- CaTh6Pt3 in P63mc, no spin: DFT (r2SCAN) formation enthalpy -0.72 eV per atom
- CGd2O in I41/amd, no. 141: DFT (PBE) formation enthalpy -1.64 eV per atom
- Be2H9Nb in P422, no. 89: DFT (r2SCAN) formation enthalpy -0.01 eV per atom
- BO4ScV in Pnma, no. 62: hybrid DFT (HSE06) largest site-resolved magnetic moment 2.14 Bohr magnetons, volume magnetization μ0M 0.00 T, FM stabilisation energy against the most favourable competing order -138 meV per magnetic atom
- Ba2BrN in R-3m, no. 166: r2SCAN+rVV10 ρ_calc 5.32 g/cm^3, E_coh per atom 4.18 eV per atom
- Ba2Fe3O8Sr2 in I4/mmm, no. 139: DFT (r2SCAN) ρ_calc 5.69 g/cm^3, energy above the lowest-energy combination of other phases 17 meV/atom, E_coh per atom 5.37 eV per atom
- potassium hexachloromolybdate(IV) in C2/m, no. 12: r2SCAN+U+rVV10 largest site-resolved magnetic moment 1.42 Bohr magnetons, volume magnetization μ0M 0.00 T, FM stabilisation energy against the most favourable competing order -5 meV per magnetic atom
- Li4Ni3W2O11 in P1: r2SCAN+U formation enthalpy -1.97 eV per atom
- As2KTe in C2/c, no. 15: r2SCAN+rVV10 calculated Eg 1.07 eV
- Sr3Zn2O4I2 in I4/mmm: r2SCAN+rVV10 atomic volume 19.7 Å^3/atom
- CsSr3GeCl3 in Pm-3m: HSEsol formation enthalpy -1.72 eV per atom
- GdH8Hf3 in Pm-3m, no. 221: DFT (r2SCAN) shear modulus G 20 GPa, Young's modulus E 56 GPa
- K2O6TaU in Fm-3m, no. 225: DFT (r2SCAN) magnetization M 0.00 μ_B/atom
- F5Fe2LiO in Cm, no. 8: PBE+U formation enthalpy -2.52 eV per atom
- FFe5O7 in Cm, no. 8: r2SCAN+U largest site-resolved magnetic moment 3.96 Bohr magnetons, volume magnetization μ0M 0.40 T, FM stabilisation energy against the most favourable competing order -267 meV per magnetic atom
- KSb in P21/c, no. 14: DFT (PBE) ρ_calc 3.36 g/cm^3, energy above the lowest-energy combination of other phases -34 meV/atom, E_coh per atom 2.23 eV per atom [experiment: density 3.52 g/cm³ (X-ray)]
- LiSc2Re3 in P63/mmc: DFT (r2SCAN) atomic volume 16.8 Å^3/atom
- H6PtSr2 in I4/mmm, no. 139: hybrid DFT (HSE06) calculated Eg 1.87 eV
- ferruccite (sodium fluoborate) in Cmcm, no. 63: PBE0 magnetization M 0.00 μ_B/atom
- GeO6Sn2 in P42/mnm, no. 136: DFT (PBE) magnetization M 0.00 μ_B/atom
- FeNiP in P-62m, no. 189: DFT (r2SCAN) ρ_calc 7.16 g/cm^3, energy above the lowest-energy combination of other phases 8 meV/atom, E_coh per atom 4.66 eV per atom, electronic density of states at the Fermi level N(EF) 0.42 per eV per atom
- V3CAs in Pnma: DFT (r2SCAN) largest site-resolved magnetic moment 1.00 Bohr magnetons, volume magnetization μ0M 0.00 T, absolute DOS spin polarization at EF 0.0 %, FM stabilisation energy against the most favourable competing order -9 meV per magnetic atom
- GdO6U2 in Imm2, no. 44: r2SCAN+U largest site-resolved magnetic moment 6.87 Bohr magnetons, volume magnetization μ0M 0.00 T, FM stabilisation energy against the most favourable competing order -3 meV per magnetic atom
- Al2Cs3F9 in R3m, no. 160: DFT (LDA) atomic volume 16.5 Å^3/atom [experiment: Al2Cs3F9 (P63/mmc): volume 17.80 Å³/atom (295 K, diffraction)]